Simulation summary

* Sr2HgAsSb (Cmc21): HSE calculated lowest direct bandgap 0.464 eV
* SnGeO$_{3}$ (P2$_{1}$/m, no. 11): HSE06+D3 calculated lowest direct bandgap 2.851 eV
* C5H10N2O5 (C2/c), at 0.5 GPa: GW (G₀W₀@PBEsol) calculated lowest direct bandgap 7.932 eV
* BaSb$_{3}$ (P2$_{1}$/c, no. 14): TASK calculated lowest direct bandgap 1.256 eV
* HfSn3S6Se2 (P3m1), -1.5% biaxial strain in the (10-10) plane: rev-vdW-DF2 (remark: doubtful: the gap is so narrow that the bands may be crossed or inverted) calculated lowest direct bandgap 0.697 eV
* KBiSn2O6 (R3), on the lattice of KBiTi2O6: HSE calculated lowest direct bandgap 4.943 eV, optical transition energy (median) 9.853 eV
* SiO2 (P6222), -1.6% uniaxial strain along [0001]: LDA calculated lowest direct bandgap 5.703 eV; vs expt.: unstrained SiO2 (P42/mnm): optical gap 8.75 eV (single crystal, 290 K, optical absorption threshold)
* rocksalt YN: revM06 calculated lowest direct bandgap 3.266 eV; vs expt.: smallest direct gap 1.45 eV (powder, optical absorption edge)
* BiS$_{2}$ (C2/m, no. 12), under uniaxial strain of -1.6% in the [001] direction: GW (G₀W₀@r2SCAN) calculated lowest direct bandgap 1.776 eV
* CaGe$_{3}$Te$_{4}$ (Pm, no. 6): evGW0@r2SCAN calculated lowest direct bandgap 0.782 eV, optical transition energy (median) 2.320 eV
* C$_{4}$H$_{8}$N$_{3}$O$_{4}$As (P1, no. 1), under 1 GPa pressure: DSH calculated lowest direct bandgap 6.402 eV
* GeS8Sc4Sn (R3m, No. 160), keeping the SnGeSc4Se8 lattice: PBEsol0 calculated lowest direct bandgap 2.653 eV
* CdZn$_{6}$Se$_{7}$ (R3m, no. 160), +1.5% biaxial (0001) strain at constant perpendicular cell length: HSE calculated lowest direct bandgap 1.858 eV, hole eff. mass (directional harmonic avg.) 0.441 m_0, energy relative to the unstrained structure 4.582 meV per atom, half-trace of the in-plane stress tensor (compression negative) 1.980 GPa
* CaAl$_{2}$Te$_{4}$ (I422, no. 97), under biaxial strain of +3% in the (110) plane: r²SCAN calculated lowest direct bandgap 1.815 eV
* Bi$_{2}$O$_{2}$Se (I4/mmm, no. 139), +1.5% uniaxial deformation along [100], cell otherwise fixed: HSE calculated lowest direct bandgap 1.969 eV, hole eff. mass (directional harmonic avg.) 0.459 m_0, energy relative to the unstrained structure 2.148 meV per atom, applied uniaxial stress (σ > 0 for tension) 2.490 GPa; vs expt.: unstrained Bi2O2Se (I4/mmm): hole mass 2.41 m_e (single crystal, longitudinal, ARPES)
* BaTiPb$_{2}$O$_{6}$ (F$\bar{4}$3m, no. 216): revPBE0 calculated lowest direct bandgap 3.985 eV
* Li$_{2}$HfF$_{6}$ (P$\bar{3}$1m, no. 162): QSGW (remark: doubtful: the step to a band edge, which was taken from another method's bands, may not hold here) calculated lowest direct bandgap 13.78 eV
* GaS (R$\bar{3}$m, no. 166): r2SCANh calculated lowest direct bandgap 2.721 eV; vs expt.: GaS (3-layer polytype, R-3m): band gap 2.55 eV (film, room-temperature photoluminescence)
* Li$_{2}$CaPH (Cmcm, no. 63), at the lattice parameters of Li$_{2}$SrPH: HSE calculated lowest direct bandgap 2.102 eV
* Si$_{2}$N$_{2}$O (Cmc2$_{1}$, no. 36), under +2.4% shear between [100] and [001]: TM calculated lowest direct bandgap 5.069 eV
* RbKSe$_{5}$ (Cm, no. 8): N12 calculated lowest direct bandgap 1.007 eV
* MgAg2SnSe4 (I-42m): HSE calculated lowest direct bandgap 1.030 eV
* Ge3Cl8 (F-43c), at 6 GPa: HSE06+D3(BJ) calculated lowest direct bandgap 5.152 eV, hole eff. mass (directional harmonic avg.) 4.019 m_0
* alpha-AlH$_{3}$, under 15 GPa pressure: GGA-PBEsol calculated lowest direct bandgap 3.363 eV; vs expt.: AlH3 (R-3c) at ambient pressure: optical gap 3.72 eV (powder, UV-vis diffuse reflectance absorption edge)
* BaHfSn$_{2}$O$_{6}$ (P4mm, no. 99): LDA calculated lowest direct bandgap 2.680 eV
* C$_{6}$H$_{13}$ClN$_{2}$ (Cmc2$_{1}$, no. 36): r2SCAN+D4 calculated lowest direct bandgap 5.219 eV
* ScGaN$_{2}$ (P3m1, no. 156), under 1.5 GPa pressure: HSE calculated lowest direct bandgap 3.425 eV
* CH3Br (P21/c): rVV10 calculated lowest direct bandgap 4.125 eV
* CdClI (C2/m, no. 12): r2SCAN+D3(BJ) calculated lowest direct bandgap 3.189 eV
* C$_{7}$H$_{7}$NO$_{2}$Te$_{4}$ (P2$_{1}$/c, no. 14): revM06 calculated lowest direct bandgap 3.179 eV
* AgF, 2D sheet, +2% equibiaxial in-plane strain: HSE calculated lowest direct bandgap 3.326 eV
* K2Fe2AlGaH12 (C2), +3% biaxial strain in the (001) plane, other dimensions held: r2SCANh calculated lowest direct bandgap 2.828 eV